Simulation summary

Task: estimate the WC result for a neutral Zn antisite on the Cd site (ZnCd) (site 3 of 3) in Cd$_{3}$Zn$_{3}$S$_{4}$Te$_{2}$ (Cm) (36-atom supercell).
Answer: calculated widest gap near the Fermi level 0.492 eV and calculated gap between filled and empty levels 0.492 eV

Q: What does TM give for a neutral Al-on-Ga antisite (site 2 of 3) in Cu4Ga3AlO8 (P2/m) (32-atom cell)?
A: The calculated widest gap near the Fermi level is 1.301 eV and the calculated gap between filled and empty levels is 1.301 eV.

Task: estimate the DFT-HSE06 result for the neutral Cd vacancy (VCd) (site 3 of 4) in Mg$_{2}$Cd$_{4}$SeTe$_{5}$ (Pmm2) (24-atom supercell) (remark: doubtful: the moment doesn't fit the electron count, so bands are partly filled on this k-mesh).
Answer: calculated widest gap near the Fermi level 1.452 eV, calculated gap between filled and empty levels 0.000 eV, net spin moment of the cell 0.750 μB and largest spin moment on one atom 0.224 μB

Q: What does r2SCAN+rVV10 give for YCrO$_{4}$F (C2/m)?
A: The calculated widest gap near the Fermi level is 2.663 eV and the calculated gap between filled and empty levels is 2.663 eV.

Task: estimate the DD-RSH-CAM result for a W dopant on a Cr site (WCr) in scheelite-type SrCrO$_{4}$ (1 out of 4).
Answer: calculated widest gap near the Fermi level 6.087 eV and calculated gap between filled and empty levels 6.087 eV
In the lab, undoped SrCrO4 (monazite-type, P21/c) shows a band gap of 2.45 eV (optical absorption).

Q: What does DD-r2SCANH give for Ca4Al6O13 (I-43m)?
A: The calculated widest gap near the Fermi level is 7.656 eV and the calculated gap between filled and empty levels is 7.656 eV.

Task: estimate the DFT-HSE06 result for a B dopant on an Al site (BAl) (site 3 of 5) in InGa$_{2}$Al$_{5}$P$_{8}$ (Pm) (1 out of 10).
Answer: calculated widest gap near the Fermi level 1.987 eV and calculated gap between filled and empty levels 1.987 eV

Q: What does DFT-HSE06 give for a neutral O interstitial defect ($\mathrm{O_{i}}$) in Zn$_{3}$S$_{2}$Te (R3m) (24-atom supercell)?
A: The calculated widest gap near the Fermi level is 1.357 eV and the calculated gap between filled and empty levels is 1.357 eV.

Task: estimate the DFT-HSE06 result for YRhF6 (R-3) (remark: doubtful: it relaxed to a cell whose proportions differ from the given one's by over 8%).
Answer: calculated widest gap near the Fermi level 4.431 eV and calculated gap between filled and empty levels 4.431 eV

Task: estimate the M08-HX result for a neutral Al vacancy in TaPtAl (F-43m) (24-atom cell) (remark: doubtful: the moment doesn't fit the electron count, so bands are partly filled on this k-mesh).
Answer: calculated widest gap near the Fermi level 0.481 eV, calculated gap between filled and empty levels 0.000 eV, net spin moment of the cell 1.25 μB and largest spin moment on one atom 0.226 μB

Q: What does DFT-HSE06 give for Na substituting for Li in LiNbO2 (P63/mmc) (12.5% Na)?
A: The calculated widest gap near the Fermi level is 2.397 eV and the calculated gap between filled and empty levels is 2.397 eV.

Task: estimate the DFT-HSE06 result for Si substituting for N in r-BN (R3m) (1 in 32).
Answer: calculated widest gap near the Fermi level 1.890 eV, calculated gap between filled and empty levels 1.765 eV, net spin moment of the cell 1 μB and largest spin moment on one atom 0.192 μB
Experimentally, undoped BN (3-layer polytype, R3m) has an optical gap of 5.95 eV (8 K, micro-photoluminescence).

Task: estimate the DD-RSH-CAM result for Ba$_{2}$LaSbO$_{6}$ (C2/m).
Answer: calculated widest gap near the Fermi level 7.293 eV and calculated gap between filled and empty levels 7.293 eV

Q: What does HSE06+D3(BJ) give for AlBNP (R3m)?
A: The calculated widest gap near the Fermi level is 1.556 eV and the calculated gap between filled and empty levels is 1.556 eV.

Task: estimate the M06 result for RuGaF$_{6}$ (R$\bar{3}$) (remark: doubtful).
Answer: calculated widest gap near the Fermi level 3.459 eV

Q: What does vdW-DF-cx give for the neutral O vacancy ($\mathrm{Vac_{O}}$) (next to 1 V) in HfV$_{2}$WO$_{10}$ (P4) (28-atom supercell)?
A: The calculated widest gap near the Fermi level is 1.225 eV and the calculated gap between filled and empty levels is 0.029 eV.

Q: What does DFT-HSE06 give for In$_{4}$AlAs$_{5}$ (Cm)?
A: The calculated widest gap near the Fermi level is 0.803 eV and the calculated gap between filled and empty levels is 0.803 eV.

Task: estimate the PBEsol+D3(BJ) result for the neutral Sn vacancy (VSn) in CdSnGeO$_{5}$ (C2/c) (32-atom supercell).
Answer: calculated widest gap near the Fermi level 1.071 eV and calculated gap between filled and empty levels 0.000 eV

Q: What does r2SCANh give for the neutral Zn vacancy (VZn) in RbLiZnSe$_{2}$ (I$\bar{4}$m2) (25-atom supercell) (remark: doubtful: the moment doesn't fit the electron count, so bands are partly filled on this k-mesh)?
A: The calculated widest gap near the Fermi level is 3.223 eV, the calculated gap between filled and empty levels is 0.000 eV, the net spin moment of the cell is 0.752 μB and the largest spin moment on one atom is 0.081 μB.

Q: What does DFT-HSE06 give for a Ba dopant on a Sr site (BaSr) (8-fold site) in β-Sr$_{2}$SiO$_{4}$ (1 out of 8)?
A: The calculated widest gap near the Fermi level is 6.141 eV and the calculated gap between filled and empty levels is 6.141 eV.

Task: estimate the DFT-HSE06 result for a neutral Mn antisite on the Li site (MnLi) in LiMnO$_{4}$ (Cmcm) (48-atom supercell).
Answer: calculated widest gap near the Fermi level 1.098 eV, calculated gap between filled and empty levels 0.000 eV, net spin moment of the cell 6 μB and largest spin moment on one atom 3.843 μB

Task: estimate the DFT-HSE06 result for a Be dopant on a Mg site (BeMg) in Mg$_{2}$Cd$_{3}$Se$_{2}$Te$_{3}$ (I$\bar{4}$m2) (1 out of 6).
Answer: calculated widest gap near the Fermi level 1.911 eV and calculated gap between filled and empty levels 1.911 eV

Q: What does rev-vdW-DF2 give for the neutral S vacancy (VS) (site 2 of 4) in AgPS$_{4}$ (P$\bar{1}$) (36-atom supercell) (remark: doubtful: the moment doesn't fit the electron count, so bands are partly filled on this k-mesh)?
A: The calculated widest gap near the Fermi level is 0.609 eV and the calculated gap between filled and empty levels is 0.000 eV.

Q: What does MS1 give for delafossite AgInO$_{2}$?
A: The calculated widest gap near the Fermi level is 0.429 eV and the calculated gap between filled and empty levels is 0.429 eV.
Experiment gives it an optical gap of 2.1 eV (from a Tauc plot, at an unstated temperature, by diffuse reflectance, on a powder).